DFT results

K4PdAs2S8 (space group P-1) | r²SCAN+rVV10 | calculated band gap: 1.80 eV
CaYPd8B2 (space group P6/mmm) | r2SCAN meta-GGA | colour CIELAB (L*): 81 | colour CIELAB (a*): 1 | colour CIELAB (b*): 3 | colour CIELAB (C*): 4
C18H14CuN8O8S2 (space group P-1) | HSE06 hybrid DFT | calculated least direct gap: 2.75 eV
YAgZn10 (space group Pmmm) | r2SCAN meta-GGA | electrons per atom (filled shells, Y 4d): 2.9 | band centre from the Fermi level (filled shells, Y 4d): -2.03 eV | electrons per atom (filled shells, Ag 4d): 9.9 | band centre from the Fermi level (filled shells, Ag 4d): -4.70 eV | electrons per atom (filled shells, Zn 3d): 10 | band centre from the Fermi level (filled shells, Zn 3d): -7.80 eV
CsNaHgCl4 (space group P21/m) | r²SCAN+rVV10 | mean Bader basin volume (Cs): 37.4 Å³ | mean Bader basin volume (Na): 9.8 Å³ | mean Bader basin volume (Hg): 24.4 Å³ | mean Bader basin volume (Cl): 34.5 Å³
Sc4CoPt2Zn (space group R-3m) | r2SCAN meta-GGA | log moment slope with log volume: 0.83 | hydrostatic bulk modulus: 122 GPa
Ti8FeAg3 (space group P4/mmm) | r2SCAN meta-GGA | plasma frequency: 2.98 eV | rms Fermi velocity: 3.32 ×10⁵ m/s | resistivity times mean free path: 19.6 ×10⁻¹⁶ Ω m² | lowest plasma frequency: 1.92 eV | highest plasma frequency: 3.39 eV | resistivity times mean free path along best axis: 15.6 ×10⁻¹⁶ Ω m²
ordered Ba0.125Sr0.875TiO3 (space group Pm-3m) | r²SCAN shifted to the HSE06 gap | onset of direct absorption at 10 per μm: 4.01 eV | direct absorption at 589 nm: 0.00 per μm | efficiency of an ideal solar cell 0.5 μm thick by direct absorption: 0.6 %
Ba4Mg3In2 (space group C2/m) | r2SCAN meta-GGA | bulk modulus: 17 GPa
Ti3TaZn (space group C2/m) | r2SCAN meta-GGA | electrons per atom (filled shells, Ti 3d): 3.0 | band centre from the Fermi level (filled shells, Ti 3d): -1.19 eV | electrons per atom (filled shells, Ta 5d): 4.2 | band centre from the Fermi level (filled shells, Ta 5d): -1.53 eV | electrons per atom (filled shells, Zn 3d): 9.9 | band centre from the Fermi level (filled shells, Zn 3d): -7.16 eV
Ca6As3O (space group Cmc21) | r²SCAN+rVV10 | formation energy: -1.61 eV/atom
Te (space group R-3m) | HSE06 hybrid DFT | calculated least direct gap: 0.46 eV | calculated band gap with spin-orbit coupling: 0.07 eV | calculated least direct gap with spin-orbit coupling: 0.07 eV; vs expt.: Te (P3121): band gap 0.33 eV, band gap 0.33 eV (0 K)
Sr3TeO6 (space group P-1) | r2SCAN meta-GGA | electrons per atom (filled shells, Te 5s): 0.7 | band centre from the valence band top (filled shells, Te 5s): -8.51 eV | electrons per atom (filled shells, Te 5p): 1.2 | band centre from the valence band top (filled shells, Te 5p): -4.61 eV | electrons per atom (filled shells, O 2p): 5.2 | band centre from the valence band top (filled shells, O 2p): -1.71 eV
Ti3MoC4 (space group I4/mmm) | r2SCAN meta-GGA | plasma frequency: 4.74 eV | rms Fermi velocity: 5.58 ×10⁵ m/s | resistivity times mean free path: 12.5 ×10⁻¹⁶ Ω m² | lowest plasma frequency: 3.47 eV | highest plasma frequency: 5.26 eV | resistivity times mean free path along best axis: 10.3 ×10⁻¹⁶ Ω m²
ordered Cs0.5Rb0.5K2Bi (space group P-6m2) | r²SCAN+rVV10 | quadrupole coupling size (Rb): 25.0 MHz | highest NQR line (Rb): 12.5 MHz
BiCu3O4 (space group Pm-3n) | r²SCAN+U | states at Fermi level with spin-orbit coupling: 0.23 per eV per atom
Sr6P2NCl3 (space group C2/m) | r²SCAN+rVV10 | distance to the next valence band: 0.09 eV
Li2ZrGeS4 (space group P2/m) | r²SCAN + SOC | valence spin splitting: 0.00 meV | valence spin splitting coefficient α: 0.00 eV Å | conduction spin splitting: 0.00 meV | conduction spin splitting coefficient α: 0.00 eV Å
Ba2MgScSe5 (space group Cmc21) | r²SCAN+rVV10 | formation energy: -1.87 eV/atom
BaGa2SiS6 (space group P1) | HSE06 hybrid DFT | calculated band gap: 3.84 eV; vs expt.: BaGa2SiS6 (trigonal, R3): band gap 3.75 eV
TiNiRhCu (space group Pmmm) | r2SCAN meta-GGA (remark: metallic, and in good metals electrons carry most of the heat) | bulk over shear modulus: 2.14 | longitudinal sound speed: 6.12 km/s | transverse sound speed: 3.28 km/s | mean sound speed: 3.67 km/s | Debye temperature: 469 K | minimum lattice thermal conductivity: 1.3 W/(m K)
Na3Al(BO3)2 (space group P-3m1) | r2SCAN meta-GGA | mean Bader charge (Na): 0.88 e | mean Bader charge (Al): 2.62 e | mean Bader charge (B): 2.41 e | mean Bader charge (O): -1.68 e
Li8IrO6 (space group R-3) | HSE06 hybrid DFT | sizes of the largest moments within atomic spheres (Ir): 0.55 μB
Sr6PtAu3 (space group P21/c) | r2SCAN meta-GGA | electrons per atom (filled shells, Pt 5d): 9.6 | band centre from the Fermi level (filled shells, Pt 5d): -2.96 eV | electrons per atom (filled shells, Au 5d): 9.9 | band centre from the Fermi level (filled shells, Au 5d): -4.58 eV